| formula | symmetry | case | experimental value | functional | remark | result |
|---|---|---|---|---|---|---|
| K2NiP2 | Cmcm | - | volume 24.76 Å³/atom (diffraction) | r²SCAN | - | volume 24.4 Å³/atom |
| A15 Mo3Sn | Pm-3n | - | - | r2SCAN, at 300 K with vibrations | - | volume at 300 K with vibrations by r2SCAN 16.63 Å³ per atom |
| GeO5Y2 | C2/c | - | - | r2SCAN+rVV10 | - | energy of formation -3.23 eV/atom |
| (210)-oriented A15 GeV3 surface | - | - | - | r²SCAN | - | surface energy 2.29 J/m2 |
| As3CuSn2 | Cc | - | - | GGA-PBEsol | - | volume 25.3 Å³/atom |
| Co4Ir5 | Immm | - | - | r²SCAN | - | net moment 0.00 μB/atom |
| Sc5Sb4S | I4/mmm | - | - | r²SCAN | - | net moment 0.00 μB/atom |
| C2LaRu2 | Fddd | - | - | r²SCAN | - | shear modulus 55 GPa; Young's modulus 153 GPa |
| (100)-oriented Cd2MgTe3 surface | Imm2 | - | - | r²SCAN | - | surface energy 0.31 J/m2 |
| Be2Mo2Ta | P4/mbm | start: PBEsol | - | G₀W₀@PBEsol | - | lifetime of electrons at 2 eV by G0W0 from PBEsol 11.1 fs; inelastic mean free path of electrons at 2 eV by G0W0 from PBEsol 3.7 nm; lifetime of holes at 2 eV by G0W0 from PBEsol 5.7 fs; inelastic mean free path of holes at 2 eV by G0W0 from PBEsol 1.2 nm; inelastic mean free path of electrons at 5 eV by G0W0 from PBEsol 0.9 nm |
| BaAg2Au3 | Cmcm | - | - | r²SCAN | - | density 11.01 g/cm³; energy above competing phases 39 meV/atom; cohesive energy 3.41 eV/atom; states at Fermi level 0.34 per eV per atom |
| Ba2O10W3 | C2/m | - | - | r2SCAN+rVV10 | - | volume 13.4 Å³/atom |
| Al2Se3 | Cc | - | - | perturbation theory (r2SCAN) | - | electronic permittivity, as AMSET was given it 5.3 |
| NiWO4 | P2/c | - | - | derived from Berry phases for the Born charges (r2SCAN+U) | - | largest principal Born charge of W 7.93 e |
| GaNO2Zn2 | Cmc21 | - | - | HSE | - | complexity factor of the electrons in HSE06 1; electron mass in HSE06, in the lightest direction 0.23 mₑ; electron mass in HSE06, in the heaviest direction 0.24 mₑ; assured complexity factor of the electrons in HSE06 1; assured density-of-states mass of the electrons in HSE06 0.23 mₑ; least vertical distance from the electrons' band to the next, near its edge, in HSE06, up to 5 eV 3.18 eV |
| ordered Mg0.8Zn0.2S | R3m | - | - | r2SCAN+rVV10 | - | volume 21.9 Å³/atom |
| (310)-oriented N4WZr4 surface | I4/m | - | - | r²SCAN | - | surface energy 1.70 J/m2 |
| C40 Ge2Ta | - | - | - | Eliashberg theory (on r2SCAN's linear response, with PBEsol's spin-orbit correction) | - | coherence length without defects 162 nm; product of λ and the phonons' mean square energy in r2SCAN, with any correction for spin-orbit coupling 193 meV²; logarithmic mean energy of the phonons that couple in r2SCAN, with any correction for spin-orbit coupling 16.2 meV |
| P4SiSnZn2 | I-4 | - | - | HSE | - | lattice thermal conductivity along a at 300 K by the Boltzmann equation in HSE06 28.44 W/(m K); lattice thermal conductivity along b at 300 K by the Boltzmann equation in HSE06 28.44 W/(m K); lattice thermal conductivity along c at 300 K by the Boltzmann equation in HSE06 25.79 W/(m K); free path beyond which half of the heat is carried at 300 K by the Boltzmann equation in HSE06 512.7 nm; mean lattice thermal conductivity with one isotope of each element at 300 K by the Boltzmann equation in HSE06 28.97 W/(m K); share of the heat-carrying phonons' scattering that is by four-phonon collisions at 300 K by the Boltzmann equation in HSE06 7.4 % |
| Bi3In3Zr10 | P-62m | - | - | r²SCAN | - | bulk modulus 104 GPa |
| AlHo2Ni2 | Immm | - | - | r2SCAN, with independent particles | - | film's extinction coefficient k at 193 nm 1.76; film's refractive index n at 193 nm 1.34 |
| (041)-oriented AlB2Sc2 surface | Cmmm | - | - | r²SCAN | - | surface energy 1.79 J/m2 |
| CTb2Te | P63/mmc | - | - | HSE | 4f moments left out | net moment 0.00 μB/atom |
| Ba6Ga3O | Cmc21 | - | - | r²SCAN | - | net moment 0.10 μB/atom |